## tetragonal TlInTe2 [I4/mcm], at 6 GPa
r2SCAN meta-GGA results
a-axis length: 8.105 angstrom
lattice constant c: 7.014 angstrom
mass density: 8.281 g/cm^3
nearest-neighbor distance averaged over all atoms: 2.949 angstrom
minimum first-shell distance around In: 2.789 angstrom
longest In bond length in the first coordination shell: 2.789 angstrom
lab value: TlInTe2 (I4/mcm) at ambient pressure: a = 8.494 Å

## LiFeO3 [R-3]
HSE06 hybrid DFT results
a-axis length: 4.808 angstrom
lattice constant c: 13.97 angstrom
mass density: 3.945 g/cm^3
nearest-neighbor distance averaged over all atoms: 1.848 angstrom

## rutile-type calcium bromide
HSE06 hybrid DFT results
a-axis length: 6.835 angstrom
lattice constant c: 4.393 angstrom
mass density: 3.235 g/cm^3
nearest-neighbor distance averaged over all atoms: 2.907 angstrom
lab value: CaBr2 (orthorhombic, Pnnm): density = 3.353 g/cm³ (298 K)

## SrNi2As2 [I4/mmm]
r2SCAN meta-GGA results
a-axis length: 4.087 angstrom
lattice constant c: 10.87 angstrom
mass density: 6.488 g/cm^3
nearest-neighbor distance averaged over all atoms: 2.532 angstrom
lab value: a = 4.148, c = 10.231 Å (ThCr2Si2-type collapsed tetragonal, single crystal, 300 K, single-crystal XRD)

## Zn2GeSiN4 [I-4]
r2SCAN meta-GGA results
a-axis length: 4.500 angstrom
lattice constant c: 8.520 angstrom
mass density: 5.534 g/cm^3
nearest-neighbor distance averaged over all atoms: 1.836 angstrom
minimum first-shell distance around Zn: 2.034 angstrom
longest Zn bond length in the first coordination shell: 2.044 angstrom

## Mg2ZnO3 [P2_1/m]
DFT (PBEsol) results
a-axis length: 5.174 angstrom
cell length b: 2.996 angstrom
lattice constant c: 7.329 angstrom
mass density: 4.735 g/cm^3
nearest-neighbor distance averaged over all atoms: 2.104 angstrom
lattice angle β of the conventional cell: 90.07 deg

## NiAu3 [P4/mmm], under biaxial strain of -4.5% in the (001) plane
r2SCAN meta-GGA results
a-axis length: 2.793 angstrom
lattice constant c: 7.983 angstrom
mass density: 17.33 g/cm^3
nearest-neighbor distance averaged over all atoms: 2.688 angstrom
minimum first-shell distance around Au: 2.653 angstrom
longest Au bond length in the first coordination shell: 2.971 angstrom

## B5N4P [I-4]
r2SCAN meta-GGA results
a-axis length: 6.049 angstrom
lattice constant c: 3.823 angstrom
mass density: 3.349 g/cm^3
nearest-neighbor distance averaged over all atoms: 1.619 angstrom
minimum first-shell distance around B: 1.592 angstrom
longest B bond length in the first coordination shell: 1.840 angstrom

## zinc-blende CdS [F-43m], -1.5% uniaxial strain along [111]
r2SCAN meta-GGA results
a-axis length: 5.873 angstrom
mass density: 4.739 g/cm^3
nearest-neighbor distance averaged over all atoms: 2.540 angstrom
minimum first-shell distance around Cd: 2.540 angstrom
longest Cd bond length in the first coordination shell: 2.544 angstrom
average lateral strain: 0.473 %
lab value: unstrained CdS (cubic, F-43m): density = 4.82 g/cm³; unstrained CdS (zincblende, F-43m): a = 5.83 Å (300 K)

## Y3GaO6 [Cmc2_1], external pressure of 12 GPa
r2SCAN meta-GGA results
a-axis length: 8.630 angstrom
cell length b: 10.81 angstrom
lattice constant c: 5.305 angstrom
mass density: 5.804 g/cm^3
nearest-neighbor distance averaged over all atoms: 1.997 angstrom
lab value: Y3GaO6 (Cmc21): a = 8.843, b = 11.098, c = 5.398 Å (powder, 295 K, X-ray diffraction, on the paper's own axes)

## Hg2Mg2Se3Te [P-4m2]
HSE06 hybrid DFT results
a-axis length: 4.390 angstrom
lattice constant c: 12.14 angstrom
mass density: 5.781 g/cm^3
nearest-neighbor distance averaged over all atoms: 2.644 angstrom
minimum first-shell distance around Hg: 2.689 angstrom
longest Hg bond length in the first coordination shell: 2.802 angstrom

## Ni2Si3 [P6_3/mmc]
r2SCAN meta-GGA results
a-axis length: 3.654 angstrom
lattice constant c: 11.07 angstrom
mass density: 5.230 g/cm^3
nearest-neighbor distance averaged over all atoms: 2.309 angstrom

## hcp Co [P63/mmc], -2% uniaxial strain along [1-100]
DFT (PBEsol) results
a-axis length: 2.427 angstrom
lattice constant c: 3.978 angstrom
mass density: 9.511 g/cm^3
nearest-neighbor distance averaged over all atoms: 2.427 angstrom
minimum first-shell distance around Co: 2.427 angstrom
longest Co bond length in the first coordination shell: 2.480 angstrom
lab value: unstrained Co (hcp, P63/mmc): a = 2.507 Å (bulk); unstrained Co (hexagonal, P63/mmc): density = 8.9 g/cm³ (298 K)

## platinum (Pt), ε_[111] = +3%, uniaxial
r2SCAN meta-GGA results
a-axis length: 3.952 angstrom
mass density: 21.01 g/cm^3
nearest-neighbor distance averaged over all atoms: 2.756 angstrom
minimum first-shell distance around Pt: 2.756 angstrom
longest Pt bond length in the first coordination shell: 2.832 angstrom
average lateral strain: -1.067 %
lab value: unstrained Pt (cubic, Fm-3m): a = 3.923 Å (300 K), density = 21.4 g/cm³

## rock salt barium monoxide
HSE06 hybrid DFT results
a-axis length: 5.529 angstrom
mass density: 6.026 g/cm^3
nearest-neighbor distance averaged over all atoms: 2.764 angstrom
minimum first-shell distance around Ba: 2.764 angstrom
longest Ba bond length in the first coordination shell: 2.764 angstrom
lab value: a = 5.53 Å (rock salt), density = 5.992 g/cm³

## SrCaAl2Si2O8F2 [C2]
r2SCAN meta-GGA results
a-axis length: 6.510 angstrom
cell length b: 8.598 angstrom
lattice constant c: 6.965 angstrom
mass density: 3.780 g/cm^3
nearest-neighbor distance averaged over all atoms: 1.774 angstrom
lattice angle β of the conventional cell: 114.5 deg

## YGa3 [Pm-3m]
DFT (PBEsol) results
a-axis length: 4.208 angstrom
mass density: 6.644 g/cm^3
nearest-neighbor distance averaged over all atoms: 2.975 angstrom

## Mg4Pt2InAl [P-6m2]
r2SCAN meta-GGA results
a-axis length: 4.514 angstrom
lattice constant c: 8.476 angstrom
mass density: 6.985 g/cm^3
nearest-neighbor distance averaged over all atoms: 2.698 angstrom

## ScInAl2N4 [P-4m2], under biaxial strain of +2.4% in the (001) plane
r2SCAN meta-GGA results
a-axis length: 3.360 angstrom
lattice constant c: 9.061 angstrom
mass density: 4.379 g/cm^3
nearest-neighbor distance averaged over all atoms: 1.983 angstrom
minimum first-shell distance around In: 2.152 angstrom
longest In bond length in the first coordination shell: 2.152 angstrom

## RuCuZn2 [Fm-3m]
r2SCAN meta-GGA results
a-axis length: 5.904 angstrom
mass density: 9.531 g/cm^3
nearest-neighbor distance averaged over all atoms: 2.557 angstrom

## YRuCu [Imma]
r2SCAN meta-GGA results
a-axis length: 5.082 angstrom
cell length b: 5.151 angstrom
lattice constant c: 7.778 angstrom
mass density: 8.270 g/cm^3
nearest-neighbor distance averaged over all atoms: 2.711 angstrom
minimum first-shell distance around Ru: 2.576 angstrom

## AgAuCuVTe4 [P222]
r2SCAN meta-GGA results
a-axis length: 5.998 angstrom
cell length b: 6.144 angstrom
lattice constant c: 6.405 angstrom
mass density: 6.541 g/cm^3
nearest-neighbor distance averaged over all atoms: 2.588 angstrom

## GaAl3N2P2 [P3m1]
r2SCAN meta-GGA results
a-axis length: 3.503 angstrom
lattice constant c: 11.54 angstrom
mass density: 3.259 g/cm^3
nearest-neighbor distance averaged over all atoms: 2.062 angstrom

## HRhS2 [Pmn2_1], under biaxial strain of -1% in the (010) plane
HSE06+D3 results
a-axis length: 3.490 angstrom
cell length b: 7.896 angstrom
lattice constant c: 4.543 angstrom
mass density: 4.457 g/cm^3
nearest-neighbor distance averaged over all atoms: 1.831 angstrom
minimum first-shell distance around Rh: 2.322 angstrom

## silicon carbide (SiC) [I2_12_12_1], external pressure of 5 GPa
r2SCAN meta-GGA results
a-axis length: 4.334 angstrom
cell length b: 4.437 angstrom
lattice constant c: 8.907 angstrom
mass density: 3.110 g/cm^3
nearest-neighbor distance averaged over all atoms: 1.785 angstrom
minimum first-shell distance around C: 1.616 angstrom
lab value: SiC (α, P63mc) at ambient pressure: density = 3.2 g/cm³ (ceramic, sintered)

## 1T-vanadium diselenide [P-3m1]
r2SCAN+D3(BJ) results
a-axis length: 3.401 angstrom
lattice constant c: 6.081 angstrom
mass density: 5.694 g/cm^3
nearest-neighbor distance averaged over all atoms: 2.489 angstrom
minimum first-shell distance around V: 2.489 angstrom
longest V bond length in the first coordination shell: 2.489 angstrom
lab value: a = 3.359, c = 6.108 Å (octahedral coordination)

## SrAgTeCl [P4/nmm]
r2SCAN meta-GGA results
a-axis length: 4.645 angstrom
lattice constant c: 10.00 angstrom
mass density: 5.516 g/cm^3
nearest-neighbor distance averaged over all atoms: 2.932 angstrom

## magnesium metavanadate (MgV2O6) [C2/m]
r2SCAN meta-GGA results
a-axis length: 9.749 angstrom
cell length b: 3.446 angstrom
lattice constant c: 7.014 angstrom
mass density: 3.163 g/cm^3
nearest-neighbor distance averaged over all atoms: 1.732 angstrom
lattice angle β of the conventional cell: 98.11 deg
lab value: a = 9.28, b = 3.501, c = 6.731 Å (powder, X-ray diffraction, on the paper's own axes)

## VFeCoGa [F-43m]
r2SCAN meta-GGA results
remark: doubtful
a-axis length: 5.706 angstrom
mass density: 8.417 g/cm^3
nearest-neighbor distance averaged over all atoms: 2.471 angstrom
minimum first-shell distance around Ga: 2.471 angstrom
longest Ga bond length in the first coordination shell: 2.471 angstrom
lab value: a = 5.806 Å (polycrystal, 295 K, powder XRD)

## Cu3Sc3SiSe8 [P-4]
HSE06 hybrid DFT results
a-axis length: 5.811 angstrom
lattice constant c: 11.14 angstrom
mass density: 4.351 g/cm^3
nearest-neighbor distance averaged over all atoms: 2.428 angstrom
minimum first-shell distance around Cu: 2.457 angstrom
longest Cu bond length in the first coordination shell: 2.491 angstrom

## AgGeSiP3 [Cm]
r2SCAN meta-GGA results
a-axis length: 12.74 angstrom
cell length b: 3.753 angstrom
lattice constant c: 5.608 angstrom
mass density: 4.150 g/cm^3
nearest-neighbor distance averaged over all atoms: 2.282 angstrom
lattice angle β of the conventional cell: 115.9 deg

## YPt3P [P4mm]
r2SCAN meta-GGA results
a-axis length: 3.977 angstrom
lattice constant c: 5.485 angstrom
mass density: 13.50 g/cm^3
nearest-neighbor distance averaged over all atoms: 2.428 angstrom
minimum first-shell distance around Pt: 2.232 angstrom
longest Pt bond length in the first coordination shell: 2.365 angstrom